Crystal & Symmetry & System & lab value & Method & Cell volume per atom [Å³/atom] \\
\hline
VMnB4 & Pmmm & -1.2% biaxial strain in the (100) plane & - & PBE & 7.6 \\
Ni$_2$CuSn & Fm$\bar{3}$m, no. 225 & - & volume = 13.05 Å³/atom (diffraction) & r²SCAN & 12.9 \\